- chalcopyrite CGSe(110) slab, film thickness 3.9 Å: HSE06+D3(BJ) calculated minimum direct energy gap 2.901 eV; vs experiment: bulk CuGaSe2 (chalcopyrite, I-42d): band gap = 1.67 eV
- hexagonal ordered Hf$_{0.5}$Ti$_{0.5}$N(11$\bar{2}$0) slab (P$\bar{6}$m2, No. 187), film thickness 4.6 Å: PBE calculated bandgap 0.00 eV
- Pt2GeSi (P21/m): PET-OMat-S (machine-learned potential) average volume per atom 16.1 Å^3/atom
- HfTiO4 (P21), (001) surface, 15.1 Å film: MS2 electron affinity 1.60 eV
- orthorhombic gallium aluminum antimonide (GaAl$_{2}$Sb$_{3}$) (Imm2, No. 44), (010) surface plane, film thickness 6.5 Å: r2SCAN valence band maximum below the vacuum level 4.97 eV
- YScCl2 (P2/m), sheet, 2 layers: PBE+D3(BJ) vacuum work function 4.54 eV
- monoclinic ordered Hf$_{0.5}$Ti$_{0.5}$Se$_{2}$ (C2/m, No. 12): LDA N(E) within ~0.2 eV of E$_{F}$ 0.228 states/eV per atom
- RhCo$_{2}$ intermetallic, slab model of the (001) surface, ~12 Å thick ({110} of the parent cubic lattice): PBEsol N(E) within ~0.2 eV of E$_{F}$ 1.486 states/eV per atom, degree of spin polarisation around E$_{F}$ -33.29 %, largest single-site spin moment (m$_{max}$) 1.768 Bohr magnetons
- tetragonal ordered ZnTe$_{0.25}$Se$_{0.25}$S$_{0.5}$ (P$\bar{4}$2m, No. 111): PBEsol mass density 5.006 g cm⁻³, average nearest-neighbor distance 2.396 Å, a-axis lattice constant 5.612 Å, c lattice constant 5.606 Å, average bond length from Te to its 4 closest atoms 2.558 Å, average bond length from S to its 4 closest atoms 2.360 Å
- WSTe (P63mc): PET-OMat-S+D3(BJ) (machine-learned potential) average volume per atom 20.6 Å^3/atom
- monoclinic ordered ZnSn$_{0.5}$Ge$_{0.5}$N$_{2}$ (Pc, No. 7): r2SCAN average volume per atom 12.4 Å^3/atom
- MoSTe, Se substituting for S in a sheet, 1 in 12: HSE06 (remark: doubtful) valence band maximum below the vacuum level 4.88 eV
- monoclinic lithium indium cobalt oxide (Li$_{3}$InCo$_{2}$O$_{6}$) (C2/m, No. 12): PBEsol effective mass of electrons 1.75 mₑ
- triclinic SnPb$_{3}$Ge$_{4}$Si$_{4}$ (P1, No. 1): PBEsol mass density 6.073 g cm⁻³, average nearest-neighbor distance 2.480 Å, a-axis lattice constant 7.271 Å, cell length b 7.374 Å, c lattice constant 7.421 Å, average bond length from Sn to its 4 closest atoms 2.825 Å
- hP12-tungsten diboride, tantalum atom occupying a tungsten lattice site, Ta doping level: 8.33%: PW91 (remark: doubtful: the average over energy may be far from the value at the Fermi level itself, and can even change the other way) N(E) within ~0.4 eV of E$_{F}$ 0.286 states/eV per atom
- GaB2As3 (Cmc21), (110) surface, 5.4 Å film: PBEsol valence band maximum below the vacuum level 5.25 eV
- monoclinic ordered Cd$_{0.4}$Hg$_{0.2}$Zn$_{0.4}$Se$_{0.2}$S$_{0.8}$ (Cm, No. 8): PBE effective mass of electrons 0.09 mₑ
- ZnTe (F-43m), (110) surface, 6.5 Å film: PBE valence band maximum below the vacuum level 5.25 eV; vs experiment: ionisation energy = 5.76 eV ((110) face)
- monoclinic strontium bismuth oxide (SrBi$_{2}$O$_{4}$) (C2/m, No. 12), 2D form, 1L nanosheet: PBE+D3(BJ) cleaving energy 0.45 J m-2
- rhombohedral lithium scandium sulfide (LiScS$_{2}$) (R$\bar{3}$m, No. 166), (11$\bar{2}$0) surface plane, film thickness 7.4 Å: PBE average nearest-neighbor distance 2.457 Å, height difference between the highest and lowest nuclei in the film 5.764 Å, minimum interatomic distance 2.430 Å
- merenskyite (palladium ditelluride), (10$\bar{1}$0) surface plane, film thickness 17.6 Å: CHGNet 0.3.0 (machine-learned potential) specific surface energy 0.16 J m-2
- rhombohedral Bi$_{2}$Te$_{2}$Se (R$\bar{3}$m, No. 166): PET-OMat-S+D3(BJ) (machine-learned potential) average volume per atom 31.6 Å^3/atom
- 6R-CaSi2 (R-3m), (11-20) surface, 7.7 Å film: PBEsol specific surface energy 1.00 J m-2
- tetragonal cobalt hafnium silicide (Co$_{2}$HfSi$_{2}$) (I4/mmm, No. 139): PBE average volume per atom 13.4 Å^3/atom